DFT results

When Ru3Pd3Al5Sn [Cmm2] (+1% biaxial strain in the (001) plane) is calculated with MACE-MPA-0 (machine-learned potential), the average volume per atom is 14.7 Å³/atom. When orthorhombic Nb6AgPd3 [Amm2, #38] is calculated with optB88-vdW, the average volume per atom is 17.1 Å³/atom. When cubic NbRh2 [Fd-3m, #227] is calculated with LDA, the average volume per atom is 15.0 Å³/atom. We ran PBEsol on trigonal LaTiNbO6 [P-31c, #163] and found that its average volume per atom is 13.3 Å³/atom. We ran r2SCAN on NaIn3As2Se2 [P-4m2] and found that its average volume per atom is 29.6 Å³/atom. We ran r2SCAN on Sc2Ti2Ni7Pd5 [I-42m] (-1.5% biaxial strain in the (001) plane) and found that its average volume per atom is 13.2 Å³/atom. When rhombohedral Ti3O [R32, #155] is calculated with MACE-MPA-0 (machine-learned potential), the average volume per atom is 13.6 Å³/atom. Experiment gives Ti3O (P-31c) a volume of 13.72 Å³/atom (diffraction). When monoclinic ReMoPSb3 [Cm, #8] is calculated with PBEsol, the average volume per atom is 19.0 Å³/atom.